[DFT (PBEsol)] Al8TaTi3 (space group #44), ε_biax = -2% in the (010) plane: cell length a = 3.851 Å, length of lattice vector b = 3.998 Å, cell length c = 23.71 Å, theoretical density = 4.917 g/cm^3, mean nearest-neighbour (NN) spacing = 2.681 Å, shortest Ta–neighbor distance in the first coordination shell = 2.698 Å
[DFT (r2SCAN)] Sn2Ag3Cu3 (space group #99), ε_biax = -4.5% in the (001) plane: D(E) averaged from about 0.2 eV below to about 0.2 eV above E_F = 0.254 states/eV per atom, mean in-plane normal stress in the tension-positive convention = -2.211 GPa
[HSE06@PBE] Zn2MgO3 (space group #156), at 6 gigapascals: calculated minimum direct band gap = 3.072 eV [expt.: Zn2MgO3 (alloy, P63mc): band gap 3.99 eV (film, optical transmission)]
[MEAM (force field)] AlNiTi (space group #38), ε_[010] = +2%, uniaxial: atomic volume = 14 Å^3/atom